DFT results

According to PBE0@PBE, KSe2Y (R-3m, no. 166) has a computed band gap Eg of 3.5 eV.
At the GGA-PBE level, AuY (Pm-3m, no. 221) (keeping the MgY lattice) shows a computed band gap Eg of 0.0 eV.
At the GW (G₀W₀@PBE) level, cubic Li2S (-1% uniaxial strain parallel to [111]) shows a computed band gap Eg of 5.1 eV.
According to GW (G₀W₀@PBE), cubic TeZn has a computed band gap Eg of 2.3 eV. As measured, TeZn (F-43m) has a band gap of 2.25 eV (sphalerite, at Γ).
According to GGA-PBE, AuAg (P4/mmm) has a computed band gap Eg of 0.0 eV.
According to r²SCAN, rock-salt BaO has a computed band gap Eg of 2.4 eV. In the lab, BaO (Fm-3m) shows a band gap of 3.8 eV (cubic, 300 K).
At the PBE0@PBE level, beta-Li3Sb (+0.8% uniaxial strain parallel to [110]) shows a computed band gap Eg of 1.8 eV. As measured, unstrained Li3Sb (β, Fm-3m) has a band gap of 1.25 eV.
At the GGA-PBE level, CaCN2 (R-3m) (+1.5% biaxial strain in the (0001) plane) shows a computed band gap Eg of 3.6 eV.
At the B3LYP level, BeS3Zn2 (P3m1, no. 156) ((10-10) biaxial strain, ε = +1%) shows a computed band gap Eg of 4.4 eV.
According to GW (G₀W₀@PBEsol), O3-NaO2Sc (R-3m, no. 166) (P = 4 GPa) has a computed band gap Eg of 6.5 eV.
According to GGA-PBEsol, CdZnSSe (P3m1) has a computed band gap Eg of 1.1 eV. As measured, Cd0.5Zn0.5S0.5Se0.5 (wurtzite, P63mc) has a band gap of 2.45 eV (film, 300 K, optical transmission).
At the optB88-vdW level, ceria (CeO2) (-2% uniaxial strain parallel to [111]) shows a computed band gap Eg of 1.5 eV. As measured, unstrained CeO2 (fluorite, Fm-3m) has a band gap of 3.23 eV (diffuse reflectance).
According to GW (G₀W₀@PBE), zinc-blende BP (F-43m) has a computed band gap Eg of 1.9 eV. As measured, it has a band gap of 2.1 eV.
At the HSE06 level, cubic BiLi3 shows a computed band gap Eg of 0.8 eV. Measurements on it find a band gap of 0.7 eV (thermal gap).
At the GGA-PBEsol level, MgSSeZn (P3m1, no. 156) shows a computed band gap Eg of 1.6 eV.
At the r²SCAN level, rock-salt SSr (P = 8 GPa) shows a computed band gap Eg of 2.6 eV. Experimentally, SSr (Fm-3m) at ambient pressure has a band gap of 4.1 eV.
At the r²SCAN level, GaAlSb2 (R3m) shows a computed band gap Eg of 0.7 eV.
At the HSEsol level, 1T-S2Sn ((0001) biaxial strain, ε = +1%) shows a computed band gap Eg of 1.9 eV. Measurements on unstrained S2Sn (berndtite, P-3m1) find a band gap of 2.1 eV.
According to GGA-PBE, CGa2S (P63/mmc, no. 194) has a computed band gap Eg of 0.0 eV.
According to PBE0@PBE, rock-salt LiBr (Fm-3m) has a computed band gap Eg of 7.1 eV. In experiments on it, the band gap is 7.6 eV.
According to HSE06@PBE, LiPN2 (I-42d) (+2% uniaxial strain along [100]) has a computed band gap Eg of 5.1 eV.
According to GW (G₀W₀@LDA), cubic BN has a computed band gap Eg of 6.2 eV. Measurements on it find a band gap of 6.0 eV (cubic (zincblende), indirect).
According to GW (G₀W₀@PBE), wurtzite AlN (P63mc, no. 186) (P = 3 GPa) has a computed band gap Eg of 5.8 eV. In experiments on AlN (2H, P63mc) at ambient pressure, the band gap is 6.2 eV (direct).
According to r²SCAN, MoC2 (P6/mmm) (on the lattice of MoB2) has a computed band gap Eg of 0.0 eV.